Calculated properties

With r2SCAN, we obtain for the (010) face of Ba3Mg2Sn3 [Cmcm, orthorhombic] (another cut) a surface energy of 0.3 J/m2.
Calculations on KTe4 [P21/c, monoclinic] with r2SCAN+rVV10 yield a volume of 37 Å³/atom.
Calculations on TaN [P63/mmc] with PBEsol yield a net moment of 0.0 μB/atom.
Calculations on 2H delafossite copper indium oxide with r2SCAN, with faces that a learned potential relaxed and DFT didn't yield a formation energy of a 5 nm particle, from slabs that a learned potential relaxed and DFT didn't of -1.194 eV per atom.
With r2SCAN+rVV10, averaged at 300 K, we obtain for ordered Mg0.5Zn0.5O [Pna21, orthorhombic] a mean hole mass of 3.90 mₑ.
With r2SCAN, we obtain for the (114) surface of La2HgO2Te2 [P42/nmc] a surface energy of 0.6 J/m2.
Calculations on Cr3Sn4Sb3O20 [Cmm2] with r2SCAN yield a shear modulus of 109 GPa and a Young's modulus of 280 GPa.
With r2SCAN, we obtain for BaO5SiTh [P21/c, monoclinic] a volume of 16 Å³/atom.
Calculations on HfN3V2 [Immm, orthorhombic] with r2SCAN yield a bulk modulus of 252 GPa.
With r2SCAN, we obtain for S4ScY2 [I4/mmm, tetragonal] a density of 3.67 g/cm³, an energy above competing phases of 71 meV/atom, a cohesive energy of 5.71 eV/atom and a states at Fermi level of 0.28 per eV per atom.
Calculations on Hf2RuBi2 [I4/mmm] with r2SCAN yield a volume of 25 Å³/atom.
Calculations on GaO2Sn [R-3m, rhombohedral] with r2SCAN yield a density of 6.90 g/cm³, an energy above competing phases of 131 meV/atom, a cohesive energy of 4.47 eV/atom and a states at Fermi level of 0.10 per eV per atom.
Calculations on the (101) face of Ba4Li2O12Si4Te [I-42m, tetragonal] with r2SCAN yield a surface energy of 0.6 J/m2.
With r2SCAN, we obtain for hafnium(IV) nitride [P21/m, monoclinic] an energy of formation of -1.8 eV/atom.
Calculations on Al2MgO24Si10 [P1, triclinic] with HSE06 yield a calculated band gap of 5.8 eV.
With HSEsol, we obtain for CuMg3S5Y [Pnnm, orthorhombic] a calculated least direct gap of 2.47 eV, a density of 3.60 g/cm³ and an energy above competing phases of 41 meV/atom.
With r2SCAN, we obtain for Cu2O5Si2 [P21, monoclinic] a volume of 15 Å³/atom.
Calculations on Heusler Co2GeTi with r2SCAN yield an energy of formation of -0.5 eV/atom. Experiment gives it a formation enthalpy of -237 kJ/mol, or -0.615 eV per atom (give or take 0.039, at 298 K, by direct synthesis calorimetry).
With HSE06, we obtain for copper bismuthate [P42/mbc, tetragonal] a calculated least direct gap of 3.39 eV.
Calculations on Li2CdCl4 [Fd-3m] with r2SCAN+rVV10 yield a density of 3.00 g/cm³, an energy above competing phases of 34 meV/atom and a cohesive energy of 3.20 eV/atom.
Calculations on the (01-1) face of AgAl2In2Li3S10Zn2 [P1, triclinic] with r2SCAN+rVV10 (remark: may be polar) yield a surface energy of 0.7 J/m2.
Calculations on O12Sc6W [R-3, rhombohedral] with r2SCAN yield an energy of the cheapest swap of two unlike atoms of 1.70 eV.
With HSE06, on the structure from r2SCAN, of the electrons alone, at long wavelengths, we obtain for Al4GdNd3O12 [Pm, monoclinic] a birefringence of 0.037 and a refractive index of 2.008.
With r2SCAN+rVV10, we obtain for Sc2Al2Si11C11O6 [P3m1] a density of 3.36 g/cm³, an energy above competing phases of 86 meV/atom and a cohesive energy of 6.61 eV/atom.